DFT (PBE) gives zinc-blende InP (No. 216) (+2% isotropic strain within the (001) plane) an atomic volume of 27.0 Å³ per atom. In the lab, unstrained InP (F-43m) shows a volume of 25.03 Å³/atom (diffraction). DFT (r2SCAN) predicts that SnGe2Se3 (No. 8) has an atomic volume of 25.2 Å³ per atom. rev-vdW-DF2 gives ordered Ta0.5Nb0.5As0.5P0.5 (No. 44) an atomic volume of 16.8 Å³ per atom. DFT (r2SCAN) gives Ga2AlSb3 (No. 156) an atomic volume of 29.0 Å³ per atom. PET-MAD-S 1.6+D3(BJ) (machine-learned potential) predicts that SnSi2N4 (Imma) has an atomic volume of 9.8 Å³ per atom. rev-vdW-DF2 gives MgGeO2 (No. 99) (remark: doubtful) an atomic volume of 15.7 Å³ per atom. DFT (PBE) predicts that ordered Hg0.5Zn0.5S (No. 160) has an atomic volume of 23.5 Å³ per atom. DFT (PBEsol) predicts that ordered PbZr0.5Ti0.5O3 (No. 123) has an atomic volume of 13.1 Å³ per atom. DFT (r2SCAN) gives W3Ge2Si4 (No. 42) an atomic volume of 14.0 Å³ per atom. DFT (PBE) predicts that ordered In0.5Ga0.25Al0.25N (No. 156) (+1.5% isotropic strain within the (11-20) plane) has an atomic volume of 13.8 Å³ per atom. MACE-MPA-0 (machine-learned potential) predicts that Hf2WTi2C5 (R3m) has an atomic volume of 11.2 Å³ per atom. MACE-MPA-0 (machine-learned potential) gives Sc2PbZrO6 (R32) an atomic volume of 13.2 Å³ per atom.